First-principles data

When Mg2HfZrIr4 (space group P4/mmm) is calculated with r2SCANh, the density is 14.11 g/cm³ and the energy above competing phases is 0 meV/atom.
We ran r2SCAN on LuAlO3 (space group P63/mmc) and found that its volume is 11.3 Å³ per atom.
We ran r2SCAN+rVV10 on K3Y2Sc4Ni4Bi5Se2 (space group R3m) and found that its volume is 27.6 Å³ per atom.
When KNa3Ni8Co4O16 (space group Cmmm) is calculated with r2SCAN+U+rVV10, the bulk modulus is 188 GPa.
When CdIn2GeN4 (space group I-4) is calculated with r2SCAN+rVV10, the bulk modulus is 155 GPa.
When ThIr2 (space group Fd-3m) (compare: mixture) is calculated with LDA, the volume in LDA is 18.12 Å³ per atom and the formation energy in LDA is -0.805 eV per atom. Experiment gives ThIr2 (Fd-3m) a volume of 18.60 Å³/atom (diffraction) and a formation enthalpy of -234 kJ/mol (high-temperature direct synthesis calorimetry).
When a (132) slab of ThMn2Pt3Sb3 (space group Imm2) is calculated with r2SCAN, the surface energy is 0.94 J/m².
When the (110) surface of MgAl6GeP8 (space group Pmn21) is calculated with r2SCAN, the surface energy is 0.82 J/m².
When Li11Mg2N5 (space group P63/mmc) is calculated with r2SCAN, the density is 1.98 g/cm³, the energy above competing phases is 22 meV/atom and the cohesive energy is 3.02 eV/atom.
When NaHg2InTe4 (space group I-42m) (face: (0 0 1)) is calculated with r2SCAN+rVV10, the mean surface energy of the equilibrium shape is 0.25 J/m², the flatness of the equilibrium shape is 1.44, the elongation of the equilibrium shape is 1 and the formation energy of a 5 nm particle is -0.339 eV per atom.
We ran r2SCAN on La6Cu5Sb9 (space group I-4) (spin-unpolarized) and found that its formation energy is -0.83 eV per atom.
When a (10-13) slab of Re2C (space group P63/mmc) is calculated with r2SCAN, the surface energy is 3.96 J/m².
We ran r2SCAN on Rb7Cu5Nb4O4Te12 (space group P42/mcm) and found that its density is 4.37 g/cm³, its energy above competing phases is 87 meV/atom and its cohesive energy is 3.84 eV/atom.
We ran r2SCAN on the (103) surface of LaRuPtSi2 (space group P4/nmm) and found that its work function is 4.01 eV.
We ran r2SCAN on KCo4Al2As2 (space group P4/mmm) and found that its formation energy is -0.33 eV per atom.
When BeSiN2 (space group Pna21) is calculated with r2SCAN, the volume is 8.5 Å³ per atom.
We ran HSEsol on Sr2CaMg4Be2N6 (space group Cm) and found that its formation energy is -0.83 eV per atom.
We ran HSE06 on Li3AlHfO5 (space group Cm) and found that its theoretical least direct gap is 7.05 eV.
When Ag39Te4 (space group P-42m) is calculated with r2SCAN+rVV10, the shear modulus is 20 GPa and the Young's modulus is 56 GPa.
We ran r2SCAN on CsAlS2 (space group C2/c) and found that its theoretical band gap is 4.09 eV.
We ran r2SCAN on Ni2CuZn2Bi (space group P4/nmm) and found that its formation energy is -0.06 eV per atom.
When Zr2GeO6 (space group C2/c) is calculated with HSE06, the theoretical least direct gap is 5.75 eV.
We ran r2SCAN on a (11-20) slab of LiNi2Ge2 (space group P-3m1) (spin-unpolarized) and found that its work function is 4.17 eV.
We ran r2SCAN on a (001) slab of Ir6Pt2B8IBr2 (space group P-1) and found that its surface energy is 0.02 J/m².